First-principles data

Within HSE06 hybrid DFT, TaGe2 (space group P6222) is found to have a bulk modulus K of 169 GPa.

LiNbO3-type TaLiO$_{3}$ was studied in MACE-MPA-0 (machine-learned potential), where its bulk modulus K equals 118 GPa. In the lab, it shows a bulk modulus of 125.9 GPa (single crystal, 298 K, constant E, Reuss value from measured single-crystal elastic constants).

Within r2SCAN meta-GGA, trigonal Sc$_{3}$Sb$_{2}$Te (space group P$\bar{3}$m1) (cell parameters taken from Y$_{3}$Sb$_{2}$Te) is found to have a bulk modulus K of 33 GPa.

Within DFT-LDA, PbO (space group P4/nmm) is found to have a bulk modulus K of 43 GPa. In the lab, it shows a bulk modulus of 23.1 GPa (powder, high-pressure X-ray diffraction).

orthorhombic In$_{2}$Sc$_{2}$SbTe$_{3}$ (space group Imm2) was studied in PET-OMat-S (machine-learned potential), where its bulk modulus K equals 41 GPa.

tetragonal Ir$_{2}$RuTi (space group P4/mmm) was studied in r2SCAN meta-GGA, where its bulk modulus K equals 303 GPa.

Within r2SCAN meta-GGA, tetragonal In$_{2}$BeSiN$_{4}$ (space group I$\bar{4}$2m) is found to have a bulk modulus K of 174 GPa.

Within MACE-MPA-0 (machine-learned potential), rhombohedral AgLiKAs (space group R3m) is found to have a bulk modulus K of 24 GPa.

Within MACE-MPA-0 (machine-learned potential), orthorhombic Ni$_{4}$PdPtRu$_{2}$ (space group Pmm2) is found to have a bulk modulus K of 228 GPa.

tetragonal Li$_{2}$Ca$_{2}$STeF$_{2}$ (space group P4mm) was studied in DFT-LDA, where its bulk modulus K equals 58 GPa.

Within PET-MAD-S 1.6 (machine-learned potential), orthorhombic Ag$_{5}$Si (space group Amm2) is found to have a bulk modulus K of 92 GPa.

hexagonal Nb$_{3}$Ti$_{3}$Ge$_{2}$Si (space group P$\bar{6}$2m) was studied in SevenNet-0 (machine-learned potential), where its bulk modulus K equals 143 GPa.

hexagonal GaRhZr (space group P$\bar{6}$2m) was studied in r2SCAN meta-GGA, where its bulk modulus K equals 161 GPa.

Within BEEF-vdW, cubic CoUSb (space group F$\bar{4}$3m) (remark: doubtful) is found to have a bulk modulus K of 100 GPa.

Within SevenNet-0 (machine-learned potential), tetragonal V$_{2}$Hf$_{3}$C$_{3}$N$_{2}$ (space group I4/mmm) is found to have a bulk modulus K of 246 GPa.

Within MACE-MPA-0 (machine-learned potential), Co (space group Fm-3m) is found to have a bulk modulus K of 206 GPa. When it is measured, the bulk modulus is 182 GPa (300 K).

Within MACE-MPA-0 (machine-learned potential), Cu2ZnGeTe4 (space group Ama2) is found to have a bulk modulus K of 44 GPa.

Within DFT-LDA, CrCoFe6 (space group I4/mmm) (remark: doubtful) is found to have a bulk modulus K of 251 GPa.

Within BEEF-vdW, C5H3I2N (space group Fmm2) is found to have a bulk modulus K of 6 GPa.

Within SevenNet-l3i5 (machine-learned potential), monoclinic WNbZr$_{2}$N$_{4}$ (space group C2/m) is found to have a bulk modulus K of 266 GPa.

orthorhombic Ni$_{3}$V$_{2}$ (space group Cmcm) was studied in r2SCAN meta-GGA, where its bulk modulus K equals 216 GPa.

cubic SnCr$_{3}$ (space group Pm$\bar{3}$n) was studied in GGA-PBEsol, where its bulk modulus K equals 217 GPa.

trigonal MgHg$_{2}$SSe$_{2}$ (space group P$\bar{3}$m1) (cell parameters taken from Cd$_{2}$MgSSe$_{2}$) was studied in GGA-PBEsol, where its bulk modulus K equals 80 GPa.

trigonal ZnHg$_{5}$S$_{4}$Te$_{2}$ (space group P3m1) (cell parameters taken from Cd$_{5}$ZnS$_{4}$Te$_{2}$) was studied in PET-MAD-S 1.6+D3(BJ) (machine-learned potential), where its bulk modulus K equals 58 GPa.

Within MACE-MPA-0 (machine-learned potential), monoclinic AlFeSi (space group C2/m) is found to have a bulk modulus K of 121 GPa.

Within GGA-PBEsol, hexagonal CoPtBa$_{2}$Sb$_{2}$ (space group P$\bar{6}$m2) is found to have a bulk modulus K of 59 GPa.

rhombohedral YMg$_{2}$SbO$_{6}$ (space group R3) was studied in r2SCAN meta-GGA, where its bulk modulus K equals 152 GPa.

tetragonal ordered TiCuGe$_{0.5}$Si$_{0.5}$Sb (space group P$\bar{4}$m2) was studied in HSE06 hybrid DFT, where its bulk modulus K equals 107 GPa.

pyrite-type GeO$_{2}$ was studied in GGA-PBEsol, where its bulk modulus K equals 258 GPa. Experimentally, GeO2 (rutile, P42/mnm) has a bulk modulus of 258 GPa (K' assumed 7).

tetragonal TiCu$_{2}$MgTe$_{4}$ (space group I$\bar{4}$2m) was studied in r2SCAN meta-GGA, where its bulk modulus K equals 51 GPa.

Within r2SCAN meta-GGA, monoclinic ordered Sr$_{0.5}$Ba$_{0.5}$O$_{2}$ (space group C2/m) is found to have a bulk modulus K of 81 GPa.

Within MACE-MPA-0 (machine-learned potential), tetragonal In$_{5}$CuYb (space group P4/mmm) is found to have a bulk modulus K of 47 GPa.